Computed values

RPA@PBEsol predicts that Heusler TiCo2Al (space group #225) (remark: doubtful: it includes the strain energy of another functional's geometry) has a formation energy of -0.55 eV/atom. Measurements on it find a formation enthalpy of -220 kJ/mol (powder, 298 K, high-temperature direct synthesis calorimetry). PET-OMAD-S (machine-learned potential) predicts that MgZn2Bi2 (space group P-3m1) has a formation energy of 0.03 eV/atom. GGA-PBEsol gives TiPtNi2Ge2 (space group #99) a formation energy of -0.50 eV/atom. r²SCAN predicts that CoPtAgAl3 (space group #139) has a formation energy of -0.55 eV/atom.